Compound, Space group, System, Theory, Remark, Result, observed
orthorhombic AlBiPd6, "Amm2, no. 38", -, PET-OMat-S (machine-learned potential), -, atomic volume 16.3 Å³/atom, -
trigonal lead(II) metavanadate, "P-31m, no. 162", -, MACE-MPA-0 (machine-learned potential), -, "elastic stiffness coefficient c44 29.33 GPa; Poisson's ratio (Hill) 0.319; speed of sound (longitudinal, polycrystalline) 5.113 km s⁻¹; speed of sound (shear waves, polycrystal) 2.634 km s⁻¹; Debye temperature from elastic constants 370.4 K", -
tetragonal NiRuSc4, "I422, no. 97", at 4 GPa, HSE06, -, bulk modulus B 110 GPa, -
orthorhombic C4H10NO5Re, "Pca21, no. 29", at 0.5 GPa, HSEsol+SOC, -, theoretical minimum direct energy gap 5.252 eV, -
monoclinic dibismuth tetroxide, "C2/c, no. 15", +3% biaxial strain in the (100) plane, GGA-PBEsol, -, atomic volume 14.7 Å³/atom, unstrained BiO2 (C2/c): volume = 13.98 Å³/atom (diffraction)
monoclinic Ag2La4Ru, "C2/m, no. 12", at 6 GPa, r²SCAN, -, atomic volume 24.4 Å³/atom, -
BaYLiTe3, P21/m, -, r²SCAN0, -, theoretical band gap Eg 2.44 eV, -
C4H3Cl2NS, P21/c, at 6 GPa, rVV10, -, theoretical minimum direct energy gap 2.486 eV, -
tetragonal ordered Fe3Sn0.5Si0.5, "P4/mmm, no. 123", -, MACE-MPA-0 (machine-learned potential), -, G_VRH 66.33 GPa; E_VRH 177.3 GPa; elastic stiffness coefficient c11 294.9 GPa; elastic stiffness coefficient c12 83.32 GPa; elastic stiffness coefficient c13 164.0 GPa; elastic stiffness coefficient c33 217.9 GPa, -
hexagonal GaPd3, "P63/mmc, no. 194", on the lattice of Pd3Al, LDA+SOC, -, density of states within about 0.2 eV of the Fermi energy 0.871 states/eV per atom, -
tetragonal Fe2O3Pr2Se2, "I4/mmm, no. 139", +1.5% biaxial strain in the (001) plane, LDA (VWN), -, density of states within about 0.2 eV of the Fermi energy 2.948 states/eV per atom; spin polarization ratio near the Fermi energy 73.90 %; largest atomic spin magnetic moment 2.828 Bohr magnetons, -
trigonal Ge4Si3Sn5, "P3m1, no. 156", -, PET-OMat-S (machine-learned potential), -, formation energy 0.13 eV/atom, -
orthorhombic ordered GeS0.5Te0.5, "Pmc21, no. 26", -, HSE06, -, theoretical band gap Eg 0.76 eV, -
AgAu2InSb2, P-4m2, -, r²SCAN, -, density of states within about 0.2 eV of the Fermi energy 0.317 states/eV per atom, -
Pb4SnTe5, Imm2, on the lattice of Cd4SnTe5, r²SCAN, -, hole effective mass (harmonic mean over directions) 0.600 m_0, -
cubic tungsten diarsenide, "Pa-3, no. 205", -, WC, doubtful: it includes the strain energy of another functional's geometry, energy relative to the C2/m phase 678.7 meV atom⁻¹, -